{"compound": "Pt5HfSb2", "space_group": "I4/mmm, tetragonal", "method": "DFT-r2SCAN", "calculated bandgap energy [eV]": 0.0}
{"compound": "Mn7Y8CaO24", "space_group": "P-1, triclinic", "method": "r²SCANh", "calculated bandgap energy [eV]": 1.5}
{"compound": "Cu2BaO4", "space_group": "I41/a, tetragonal", "method": "DD-r²SCANH with spin-orbit coupling", "calculated bandgap energy [eV]": 2.1}
{"compound": "Al2Ru", "space_group": "I4/mmm, tetragonal", "method": "DFT-HSE06", "calculated bandgap energy [eV]": 0.5, "expt.": "Al2Ru (Fddd): band gap 0.3 eV (polycrystal, 95% dense, Arrhenius fit of resistivity above 500 K)"}
{"compound": "HfGeO4", "space_group": "C2", "method": "HSEsol", "calculated bandgap energy [eV]": 5.0}
{"compound": "Bi2Pb2Pt", "space_group": "P4bm, tetragonal", "method": "DFT-HSE06", "calculated bandgap energy [eV]": 0.0}
{"compound": "HfCu2CaO4", "space_group": "Pnnm, orthorhombic", "method": "DFT-HSE06", "calculated bandgap energy [eV]": 3.8}
{"compound": "CsSe4S5", "space_group": "P-1, triclinic", "method": "DFT-HSE06", "calculated bandgap energy [eV]": 1.6}
{"compound": "Be2LiBO4", "space_group": "I-4, tetragonal", "method": "DFT-r2SCAN", "calculated bandgap energy [eV]": 7.5}
{"compound": "Ti4GeSi3", "space_group": "P21/m", "method": "DFT-r2SCAN", "calculated bandgap energy [eV]": 0.0}
{"compound": "SrSiP2", "space_group": "C2/c, monoclinic", "method": "DFT-HSE06", "calculated bandgap energy [eV]": 1.6}
{"compound": "ordered Mg0.25Cd0.75Te", "space_group": "I-42m, tetragonal", "method": "DFT-HSE06", "calculated bandgap energy [eV]": 1.9}